Calculated properties

Calculations on In2Al (I4/mcm) with DFT (PBEsol) yield a resistivity times mean free path, ρλ (along c) of 8.525 10⁻¹⁶ Ω m².
With HSE06+D3(BJ), we obtain for MgZnHgCl6 (Cm) a shear modulus (Hill average) of 9.77 GPa, a Young's modulus (Hill average) of 25.99 GPa, a highest zone-centre vibration of the computed cell of 319.5 cm⁻¹, an energy of mixing from MgHg2Cl6 and MgZn2Cl6 in the C2/m structure of 7.388 meV/atom and a Poisson's ratio (Hill average) of 0.331.
Calculations on TaMoN2 (Pmn21) with HSE06 hybrid DFT yield a calculated band gap of 0.00 eV.
With OFR2, we obtain for LaCu2InO4 (P-3m1) (remark: doubtful) a hole mass (harmonic mean over directions) of 1.956 m_e.
Calculations on LuAl (Pm-3m) with DFT-LDA yield an elastic constant C44 of 84.29 GPa and a Poisson's ratio (Hill average) of 0.277.
Calculations on TiZnRhGa (I-4m2) with HSE06 hybrid DFT yield a calculated band gap of 0.20 eV.
Calculations on ZrGe2 (Fddd) with r2SCAN meta-GGA yield a lowest optical phonon at the zone centre (negative if imaginary) of 99.21 cm⁻¹.
With DSH, we obtain for CsKNaP (P-3m1) a calculated smallest direct gap of 1.161 eV.
Calculations on Ta2W2Mo (I4mm) (+2% strain applied along the [100] axis) with SevenNet-l3i5 (machine-learned potential) yield a lowest optical phonon at the zone centre (negative if imaginary) of 82.23 cm⁻¹.
With r2SCAN meta-GGA, we obtain for PdCd (Pnma) a lowest optical phonon at the zone centre (negative if imaginary) of 63.65 cm⁻¹.
Calculations on HfNi6Ge (P-6m2) with MACE-MPA-0 (machine-learned potential) yield a volume of 12.2 Å³ per atom.
Calculations on CuGaTeSe (Cc) with DFT (PBEsol) yield a transverse speed of sound in a polycrystal of 2.199 km/s and an elastic Debye temperature of 253.4 K.
With AM05, we obtain for Ta2Ti2GeSi (P4mm) a density of states within about 0.2 eV of the Fermi level of 0.561 states/eV per atom.
With HSE06 hybrid DFT, we obtain for Ti4Pt4Pb3Si (Pmm2) a calculated band gap of 1.09 eV.
With DFT (PBEsol), we obtain for 4H-ZnS ((0001) biaxial strain, ε = +2.4%) a strain normal to the (0001) plane of -1.481 %.
Calculations on TaNb2Ti2Mo (Cmmm) with HSE06 hybrid DFT yield an energy of formation of 0.05 eV per atom.
With r2SCAN meta-GGA, we obtain for PdIn2 (I4/mcm) (+0.8% biaxial strain in the (100) plane) a volume of 20.6 Å³ per atom.
Calculations on Mg4Pd3In (P4/mmm) (on the lattice of Mg4Ag3In) with DFT-LDA yield a density of states within about 0.2 eV of the Fermi level of 0.385 states/eV per atom.
In experiments on unstrained MnO (Fm-3m), the highest zone-centre phonon is 267 cm⁻¹ (295 K, infrared reflectivity). Calculations on MnO (P63mc) (on the lattice of CdO) with SevenNet-0 (machine-learned potential) (remark: without LO-TO splitting) yield a top optical phonon of 374 cm⁻¹.
Calculations on Cd3ZnSe4 (R3m) with DFT (PBEsol) yield a lowest optical phonon at the zone centre (negative if imaginary) of 28.18 cm⁻¹.
Calculations on SrZrO3 (Pnma) ((001) biaxial strain, ε = +1%) with r2SCAN meta-GGA yield a calculated smallest direct gap of 4.249 eV.
Calculations on VCoSi (F-43m) (under biaxial strain of +2.4% in the (001) plane, other dimensions fixed) with DFT-LDA yield a lowest optical phonon at the zone centre (negative if imaginary) of 281.4 cm⁻¹.
Calculations on TaPt (P4/mmm) with DFT (PBEsol) yield an elastic Debye temperature of 340.4 K.
With PET-OMat-S (machine-learned potential), we obtain for rock salt GaTe (Fm-3m) (uniaxial [111] strain of -3%, laterally clamped) an energy relative to the unstrained cell of 4.969 meV/atom and a uniaxial stress, positive in tension of -2.104 GPa.